Calculated properties

Compound	Space group	Case	measured	Method	Remark	Cell volume per atom [Å3/atom]
K3NaCr2O8	P-3m1, trigonal	at 6 GPa	K3NaCr2O8 (P-3m1) at ambient pressure: volume = 15.97 Å³/atom (diffraction)	PET-OMAD-S (machine-learned potential)	-	14
beta-brass (CuZn)	-	at 2.5 GPa	CuZn (Pm-3m) at ambient pressure: volume = 12.77 Å³/atom (diffraction)	PET-OMAD-S (machine-learned potential)	-	12
Mg5Zn2O7	I4/mmm, tetragonal	+1.2% uniaxial strain along [001]	-	SevenNet-l3i5 (machine-learned potential)	-	10
Zn5S3SeTe	C222_1, orthorhombic	-	-	PET-OMAD-S (machine-learned potential)	-	21
TaSTe	F-43m, cubic	-	-	DFT (r2SCAN)	-	25
wurtzite indium nitride	P6_3mc, hexagonal	-	volume = 15.39 Å³/atom (diffraction)	PET-OMat-S (machine-learned potential)	-	16
VWO5	I4mm, tetragonal	-	-	MACE-MPA-0 (machine-learned potential)	-	17
rock-salt BaSe	Fm-3m	+2.4% uniaxial strain along [111]	unstrained BaSe (Fm-3m): volume = 35.94 Å³/atom (diffraction)	DFT (PBEsol)	-	35
In2Ga3AlN6	Pm	-1.5% biaxial strain in the (001) plane	-	DFT (PBE)	-	13
orthorhombic silicon diselenide	Ibam, orthorhombic	-	volume = 28.25 Å³/atom (diffraction)	DFT-LDA	-	26
AgScO2	P4/mmm, tetragonal	-	-	PBE+D3(BJ)	-	14
MnCo3	Pm-3m, cubic	-	-	MACE-MPA-0 (machine-learned potential)	not the ground state	11
HfTi3O8	Cm, monoclinic	-1% biaxial strain in the (100) plane	-	GFN1-xTB (tight binding)	-	11
half-Heusler ThNiSn	-	-	volume = 23.35 Å³/atom (diffraction)	AM05	-	23
W2MoSi6	C222, orthorhombic	-	-	PET-MAD-S 1.6 (machine-learned potential)	-	13
NbWO4	I-4m2	+2.4% biaxial strain in the (001) plane	-	DFT (r2SCAN)	-	12
GaSb (gallium antimonide)	P4/nmm, tetragonal	-	-	DFT-LDA	-	23
PtNiSi2	Cc, monoclinic	-	-	DFT (PBE)	-	14
NbCr2Si6	C222, orthorhombic	+2% biaxial strain in the (001) plane	-	DFT (PBEsol)	-	13
alpha-gallium oxide	-	-	Ga2O3 (C2/m): volume = 10.44 Å³/atom (273 K, diffraction)	r2SCAN+D4	-	10
W6PdZn	P4/mmm, tetragonal	-0.8% uniaxial strain along [110]	-	DFT (PBE)	-	16
YGa3	Pm-3m, cubic	at 10 GPa	-	r2SCAN+SOC	-	17
GaAlN2	R3m, rhombohedral	+3% biaxial strain in the (11-20) plane	-	DFT (r2SCAN)	-	11
HgZnSe2	P3m1, trigonal	-1.2% uniaxial strain along [1-100]	-	Stillinger-Weber (force field)	-	25